First-principles data

At the CAM-B3LYP level, Ba₂UCuO₆ (I4/mmm, tetragonal) shows a magnetization M of 0.10 μB per atom. At the DFT-r2SCAN level, Cs₂H₄AsPO₈ (C2, monoclinic) shows a calculated lowest direct band-gap energy E_dir of 5.135 eV. According to SevenNet-l3i5 (machine-learned potential), BaSrPt2O6 (P3m1) has a formation energy from the elements of -1.46 eV/atom. According to DFT-PBEsol, KAlSTe (I2₁2₁2₁, orthorhombic) has a volume of 30.2 A^3/atom. According to LDA+U, Ba₂Ag₂ZnO₂Se₂ (I4/mmm, tetragonal) has a calculated energy gap of 0.47 eV. At the MACE-MPA-0 (machine-learned potential) level, MoRuCo (Amm2, orthorhombic) (+0.5% isotropic strain within the (001) plane) shows a total energy per atom referenced to zero strain of 0.929 meV atom⁻¹ and a mean biaxial stress (tension positive) of 2.201 GPa. At the DFT-PBEsol level, Mn₂SiGe (P2₁, monoclinic) shows a magnetization M of 0.49 μB per atom. In experiments on MnSi0.5Ge0.5 (alloy, B20 cubic chiral, P213), the saturation moment per atom is 0.5 μB (high-field magnetization). At the GW (G0W0@HSE06) level, PtS2 (P63mc) shows a calculated lowest direct band-gap energy E_dir of 2.132 eV. At the DFT-PBEsol level, Cu₇Ag (Fm3̄m, cubic) shows a volume of 12.1 A^3/atom. At the DFT-r2SCAN level, Pb₇S₃Se₃Te (R3m, rhombohedral) (+1% isotropic strain within the (0001) plane) shows a volume of 29.2 A^3/atom. According to DFT-HSE06, Cu₂MnHfS₄ (I4̄2m, tetragonal) (+2% isotropic strain within the (010) plane) has a reciprocal of the direction-averaged inverse hole effective mass of 1.267 m0, a highest spin magnetic moment among all atomic sites of 4.470 μ_B, a total energy per atom referenced to zero strain of 5.215 meV atom⁻¹ and a mean biaxial stress (tension positive) of 2.005 GPa. At the OFR2 level, Sr₂RuAlO₆ (Fm3̄m, cubic) (remark: not the ground state) shows a volume of 11.4 A^3/atom. At the DFT (LDA) level, K₂In₂IBr₅ (P1, triclinic) shows a calculated energy gap of 0.77 eV. According to DFT-r2SCAN, VMnGaC (P6̄m2, hexagonal) (remark: doubtful) has a formation energy from the elements of -0.39 eV/atom. According to SCAN, Pb5Sn2S7 (C2/m) (at 2 GPa) has a strong-absorption onset (α = 10 μm⁻¹) of 1.416 eV, a reflectance R at λ = 589 nm of 46.98 %, a n at 589 nm of 4.849, an imaginary refractive index (589 nm) of 1.541, a n at 193 nm of 0.808 and an imaginary refractive index (193 nm) of 1.761. At the DFT-r2SCAN level, CsLiZrF₆ (P312, trigonal) shows a formation energy from the elements of -3.69 eV/atom. According to HISS, C₁₃H₁₀N₄O₅ (C2, monoclinic) (-1.5% isotropic strain within the (010) plane) has a calculated lowest direct band-gap energy E_dir of 3.401 eV. At the DFT-PBEsol level, MgSc₂SiSe₆ (R3̄, rhombohedral) shows an electron effective mass of 0.85 m0. At the WC level, Tl2LiCrH6 (P-3m1) (remark: without LO-TO splitting) shows a highest Γ-point phonon frequency of 1505 cm⁻¹. At the BEEF-vdW level, ScAuLiAl (F4̄3m, cubic) (remark: without LO-TO splitting) shows a highest Γ-point phonon frequency of 413 cm⁻¹. At the DFT-r2SCAN level, Zr3Ge4 (Cmcm) (-1% biaxial strain in the (100) plane) shows a volume of 18.6 A^3/atom. According to DFT (LDA), PdS₂Br₆ (P1̄, triclinic) has a calculated lowest direct band-gap energy E_dir of 1.099 eV. At the evGW0@r2SCAN level, ZrSeTe (I2₁2₁2₁, orthorhombic) (+1% [010] uniaxial strain, lateral dimensions fixed) shows a calculated energy gap of 2.36 eV. At the MS0 level, UPd₂Sn₃ (P6/mmm, hexagonal) (remark: not the ground state; doubtful: it includes the strain energy of another functional's geometry) shows a formation energy from the elements of -0.13 eV/atom.